crystal & space group & case & functional & remark & volume [Å³/atom] & expt. \\
\hline
rock-salt KBr & Fm-3m & at 3 GPa & PBE+D3 & - & 32.2 & KBr (Fm-3m) at ambient pressure: volume 35.94 Å³/atom (diffraction) \\
Ga4Al4P3As5 & #6 & -0.8% strain applied along the [010] axis & PBEsol & - & 21.7 & - \\
hcp Sc & P63/mmc & - & PBEsol & - & 23.7 & volume 24.97 Å³/atom (diffraction) \\
In8Te2Se5S & #156 & - & PBE+D3(BJ) & - & 30.2 & - \\
cobalt bismuth oxide Co3BiO8 & #166 & - & MACE-MPA-0 (machine-learned potential) & - & 12.0 & - \\
Pd-Pt-Ni compound PdPtNi6 & #123 & - & EAM (force field) & - & 11.7 & - \\
Sr2FeWO6 & P21/c & - & PBE+U & - & 13.2 & volume 12.57 Å³/atom (diffraction) \\
Ru-Co compound RuCo2 & #38 & - & MS2 & doubtful: the cell isn't fully relaxed & 12.0 & - \\
Os-Fe-Ni compound OsFeNi6 & #12 & (001) biaxial strain, ε = +1.5% & MACE-MPA-0 (machine-learned potential) & - & 11.7 & - \\
RbScTi2O6 & I-42m & at 5 GPa & r2SCAN & - & 11.1 & - \\
hcp yttrium & #194 & - & PBE & - & 32.9 & volume 33.79 Å³/atom (diffraction) \\
In3AlAs4 & P3m1 & - & r2SCAN+rVV10 & - & 26.7 & - \\
indium gallium aluminum oxide InGaAl2O6 & #146 & -1% strain applied along the [0001] axis & PBEsol & - & 9.7 & - \\
Zn4SSe3 & #187 & - & r2SCAN & - & 22.9 & - \\
Cd4SeTe3 & #25 & - & Stillinger-Weber (force field) & - & 32.3 & - \\
NbWSSe3 & #156 & - & rev-vdW-DF2 & - & 20.5 & - \\
mercury zinc selenide HgZnSe2 & #186 & - & PET-MAD-S 1.6 (machine-learned potential) & - & 26.1 & - \\
hafnium titanium nitride Hf3TiN4 & #11 & (100) biaxial strain, ε = +1.2% & PET-OMat-S (machine-learned potential) & - & 11.4 & - \\
RuNi3Ge3Si & Pm & +2.4% biaxial strain in the (001) plane & PBE & - & 14.1 & - \\
In4Ga3P2As5 & #160 & - & MACE-MPA-0 (machine-learned potential) & - & 26.4 & - \\
indium gallium aluminum antimonide In2GaAlSb4 & #115 & +3% strain applied along the [001] axis & PBEsol & - & 32.0 & - \\
Pd4SiGe3 & #11 & at 12 GPa & r2SCAN & - & 14.7 & - \\
InGaSb2 & Cm & - & LDA & - & 30.7 & - \\
InAlO3 & I4/mcm & - & PBE & - & 10.3 & - \\
monoclinic KO3Cl & #11 & - & SevenNet-l3i5 (machine-learned potential) & - & 18.7 & volume 17.05 Å³/atom (diffraction) \\
Ag-Cu-Sn compound Ag2CuSn & #11 & (001) biaxial strain, ε = -2.4% & PBE & - & 17.8 & - \\
indium monotelluride (InTe) & #187 & (0001) biaxial strain, ε = +1.5% & PBE+D3(BJ) & - & 35.3 & unstrained InTe (Fm-3m): volume 29.22 Å³/atom (diffraction) \\
AlBNP & P-6m2 & - & r2SCAN+D3(BJ) & - & 14.7 & - \\
Fe5CoNi4 & P2/m & -0.5% biaxial strain in the (001) plane & PET-OMat-S (machine-learned potential) & - & 11.1 & - \\
cubic barium fluoride & #225 & - & MACE-MPA-0 (machine-learned potential) & - & 20.9 & volume 19.86 Å³/atom (diffraction) \\
copper indium aluminum oxide Cu2InAlO4 & #187 & at 6 GPa & MACE-MPA-0 (machine-learned potential) & - & 11.7 & - \\
D022 tantalum trialuminide & - & -1% strain applied along the [110] axis & EAM (force field) & - & 16.8 & unstrained TaAl3 (I4/mmm): volume 15.75 Å³/atom (293 K, diffraction) \\